DFT results

AgP2SbSe6 (C2), sheet, 2 layers | r2SCAN+D3(BJ) | calculated band gap: 1.46 eV
2H-SnS2 (P-3m1) | PBE+D3(BJ) | calculated band gap: 1.20 eV [experiment: band gap = 2.48 eV (2H polytype, hexagonal layered, single crystal, 0 K, FTIR optical absorption)]
orthorhombic Al3As2Sb (Imm2) | r2SCANh | calculated band gap: 1.84 eV
monoclinic S3SeW2 (Cm), two-dimensional structure, 2-layer stack | rev-vdW-DF2 | calculated band gap: 1.21 eV
monoclinic Mo2S3Se (Cm), two-dimensional structure, 1 ML | PBE0@PBE | calculated band gap: 2.95 eV [experiment: Mo2S3Se (alloy, P63/mmc): optical gap = 1.79 eV (1 layer, photoluminescence)]
Ga2SeS (Pmn21) | DFT (PBEsol) | calculated band gap: 1.37 eV
monoclinic Ge3PbSi2Sn6(100) surface (C2), 13.3 Å slab | DFT (PBE) | calculated band gap: 0.00 eV
norsethite BaC2MgO6 (R-3m) | DFT (PBEsol) | calculated band gap: 4.07 eV